First-principles data

| Compound | Symmetry | System | Method | Remark | Result | observed |
|---|---|---|---|---|---|---|
| alpha-quartz germanium oxide | P3₁21, trigonal | ε_[1-100] = -0.75%, uniaxial | DFT-PBEsol | doubtful | hole eff. mass (directional harmonic avg.) 5.799 m_e | - |
| CrRh₃ | Pm-3m, cubic | -2% (001) biaxial strain | DFT-PBEsol | - | cell volume per atom 12.8 A^3/atom | - |
| GeMo₂C₂Sn | I-4m2, tetragonal | - | PET-MAD-S 1.6 (machine-learned potential) | - | cell volume per atom 16.9 A^3/atom | - |
| C9H5N | P-1 | - | HSE06+D3(BJ) | doubtful | effective mass of electrons 1.95 m_e | - |
| ilmenite-type zinc metatitanate | R-3, rhombohedral | ε_[0001] = +0.5%, uniaxial | DFT (r2SCAN) | doubtful | effective mass of electrons 3.16 m_e | - |
| Ta2MnPd9 | I4/mmm | - | DFT (r2SCAN) | not the ground state | DOS within ~0.4 eV of E_F 0.489 states/eV per atom; spin polarisation of the electronic states near the Fermi level 6.96 %; largest single-site spin moment (m_max) 4.426 μ_B | - |
| C₂₀H₈S₂ | P2₁/c, monoclinic | at 2 GPa | HSE06+D3 | - | calculated band-gap energy 2.48 eV | - |
| Heusler MnCo₂Sn | - | +0.5% (111) biaxial strain | DFT (r2SCAN) | - | net spin moment 1.31 μB per atom | unstrained MnCo2Sn (Fm-3m): saturation moment per atom = 1.235 μB (powder, 5 K, SQUID) |
| niobium(IV) sulfide | - | atomically thin sheet | PET-OMat-S (machine-learned potential) | - | softest optical mode frequency at q = 0 (negative if unstable) 181.5 1/cm | - |
| ScTl3C3 | P63/mmc | - | SCAN+rVV10 | - | DOS within ~0.4 eV of E_F 0.206 states/eV per atom | - |
| C₇H₉N | C2/c, monoclinic | at 1.5 GPa | B1WC | - | calculated E_g^dir 4.958 eV | - |
| Al7PAs6 | R3m | - | DFT (r2SCAN) | - | hole eff. mass (directional harmonic avg.) 0.294 m_e | - |
| SrRhBr₆ | R-3m, rhombohedral | - | DFT-PBEsol | - | C44 11.44 GPa; largest single-site spin moment (m_max) 0.466 μ_B | - |
| ScAl₄N₅ | Imm2, orthorhombic | - | DFT-PBEsol | - | bulk elastic modulus 187 GPa | - |
| CuCo₂Al₃ | I4/mmm, tetragonal | - | DFT-PBEsol | - | cell volume per atom 11.8 A^3/atom | - |
| PbNbNO₂ | P4/mmm, tetragonal | at 12 GPa | hybrid DFT (HSE06) | - | calculated E_g^dir 0.504 eV | - |
| TaMnPt₂ | I4/mmm, tetragonal | - | BEEF-vdW | - | formation energy per atom -0.56 eV/atom | - |
| Nb₂MnFeIr₂Al₂ | P-4m2, tetragonal | - | PBEsol+SOC | - | DOS within ~0.2 eV of E_F 0.273 states/eV per atom; largest single-site spin moment (m_max) 1.195 μ_B; largest single-atom μ_orb (magnitude) 0.014 μ_B | - |
| nickel tantalate | P-42₁m, tetragonal | - | DFT-PBEsol | - | cell volume per atom 11.2 A^3/atom | NiTa2O6 (P42/mnm): volume = 11.33 Å³/atom (diffraction) |
| Hf4IrNi3 | R-3m | - | MACE-MPA-0 (machine-learned potential) | - | Hill-averaged shear modulus G_H 36.68 GPa; Hill Young's modulus E_H 102.2 GPa; C11 210.4 GPa; C12 138.5 GPa; C13 129.8 GPa; C33 220.2 GPa | - |
| Sc₂GeSe | Cmcm, orthorhombic | - | DFT (r2SCAN) | - | volumetric mass density 5.064 g/cm³; nearest-neighbor distance averaged over all atoms 2.713 Å; unit-cell parameter a 3.893 Å; length of lattice vector b 21.21 Å; unit cell dimension c 3.837 Å; mean bond length between the Ge site and its 9 nearest neighbours 2.804 Å | - |
| CdB₂GeO₆ | R-3, rhombohedral | - | DFT-PBEsol | doubtful | hole eff. mass (directional harmonic avg.) 1.641 m_e | - |
| ZrMnNi₆ | P4/mmm, tetragonal | - | DFT (r2SCAN) | - | bulk elastic modulus 180 GPa | - |
| TaMoNiAl₉ | R3, rhombohedral | at 5 GPa | DFT-PBEsol | - | cell volume per atom 14.5 A^3/atom | - |
| MgMnZn₂N | P4/mmm, tetragonal | - | PBEsol+DMFT | not the ground state | calculated band-gap energy 0.00 eV | - |
| BaAgPS4 | I-4 | - | PBEsol+D3 | doubtful: it relaxed to a cell whose proportions differ from the given one's by over 8% | formation energy per atom -0.87 eV/atom | - |
| Pt₁₀NiPd | P2/m, monoclinic | - | DFT-PBEsol | doubtful: the cells may differ in a second way, such as a distortion that only some of them made, so their differences needn't come from the stated change | ΔE vs. Cm order -23.74 meV/atom | - |
| SrAg3Al2 | P6/mmm | - | r²SCAN+SOC | - | formation energy per atom -0.23 eV/atom | - |
| Pt₂Al | Pnma, orthorhombic | +2.4% (010) biaxial strain | optPBE-vdW | - | DOS within ~0.4 eV of E_F 0.369 states/eV per atom | - |
| YCo₂Ge₂ | I4/mmm, tetragonal | - | PET-OMat-S (machine-learned potential) | without LO-TO splitting | highest phonon wavenumber at q = 0 (without LO–TO splitting) 293 1/cm | - |
| beta-tungsten silicide | - | ε_[0001] = -1%, uniaxial | SCAN | - | strong-absorption edge at α = 10 × 10⁴ cm⁻¹ 1.387 eV; spectral reflectance at 589 nm 54.04 %; n(589 nm) 5.833; extinction coefficient k at 589 nm 2.018; n(193 nm) 2.554; extinction coefficient k at 193 nm 3.649 | unstrained WSi2 (C11b, I4/mmm): refractive index = 3.369 (single crystal, at 400 nm, along c, reflectivity and ellipsometry) |
| ZnSiN2 | R3m | - | DFT-PBEsol | - | cell volume per atom 10.5 A^3/atom | - |